DFT results

Formula  Symmetry  Functional  Remark  Energy of formation [eV/atom]  expt.
Be4SeS3  P-43m, cubic  GGA-PBE  -  -0.99  -
antimony selenide (Sb2Se3)  Pnma, orthorhombic  PBE+D3  doubtful: it includes the strain energy of another functional's geometry  -0.23  formation enthalpy = -128 kJ/mol (at 298.15 K, by direct synthesis calorimetry)
Ga5P2As3  R3m, rhombohedral  GGA-PBEsol  -  -0.34  -
C54 TiSi2  Fddd  LDA  -  -0.62  formation enthalpy = -42.9 kcal/mol (orthorhombic)
HfTa2Nb3N6  Cm, monoclinic  GGA-PBE  -  -1.07  -
BaSrHf2O6  P4/mmm, tetragonal  r²SCAN  doubtful: it includes the strain energy of another functional's geometry  -3.72  -
InScS3  P63/mmc, hexagonal  rev-vdW-DF2  doubtful: it includes the strain energy of another functional's geometry  -1.28  -
Fe5PtNi4  P4/mmm, tetragonal  PET-OMat-S (machine-learned potential)  -  -0.07  -
Bi8Te3Se3  C2/m, monoclinic  LDA  -  -0.19  -
2H-TaS2  P63/mmc  r²SCAN  doubtful: it includes the strain energy of another functional's geometry  -1.20  formation enthalpy = -354 kJ/mol, or -1.223 eV/atom (powder, Kubaschewski's thermochemical tables)
LiCuAgTeS3I  P1, triclinic  SevenNet-0 (machine-learned potential)  -  -0.37  -
HfTi2SnO8  Imm2, orthorhombic  rSCAN  doubtful: it includes the strain energy of another functional's geometry  -3.04  -
MgZnO2  Cmmm, orthorhombic  r²SCAN  -  -2.22  -
Al12Sb3PAs8  Cm, monoclinic  PET-MAD-S 1.6 (machine-learned potential)  -  -0.51  -
C40 tungsten disilicide  -  GGA-PBE  -  -0.26  WSi2 (I4/mmm): formation enthalpy = -91.8 kJ/mol
W5Ge2Si8  C2/m  SevenNet-0 (machine-learned potential)  -  -0.33  -
La4N2Se3  Pnnm, orthorhombic  GGA-PBE  -  -1.84  -
WRu  Amm2, orthorhombic  MACE-MPA-0 (machine-learned potential)  -  0.07  -
Sc3Al2N5  I4/mmm, tetragonal  SevenNet-0 (machine-learned potential)  -  -1.56  -
gold(III) sulfide (Au2S3)  Fdd2, orthorhombic  GGA-PBE  -  0.09  -
HfZrCl8  P2, monoclinic  LDA  -  -2.18  -
monoclinic KH2N  P21/m, monoclinic  r²SCAN  -  -0.42  formation enthalpy = -129 kJ/mol (298 K)
TiNiGeSi  Pmn21, orthorhombic  GGA-PBEsol  -  -0.49  -
Ta2NbC3  P-3m1  PET-OMat-S (machine-learned potential)  -  -0.60  -
Cu2MnSn  Cmcm, orthorhombic  GGA-PBEsol  -  0.06  -
HfTi4VN6  P3m1, trigonal  PET-MAD-S 1.6 (machine-learned potential)  -  -1.84  -
Cr2AsSb  Pmn21  PET-OMat-S (machine-learned potential)  -  0.00  -
Bi2Sb2Se3S3  Pm, monoclinic  PET-MAD-S 1.6+D3(BJ) (machine-learned potential)  -  -0.38  -
CdHgTe2  P3m1, trigonal  PBE+D3  -  -0.24  -
Pb4CdSTe4  R3m  GGA-PBEsol  -  -0.38  -
lithium bismuthate (LiBiO3)  R-3c, rhombohedral  r²SCAN  doubtful: it includes the strain energy of another functional's geometry  -1.34  -
CsZr2As2  I4/mmm, tetragonal  PET-OMAD-S (machine-learned potential)  -  -0.70  -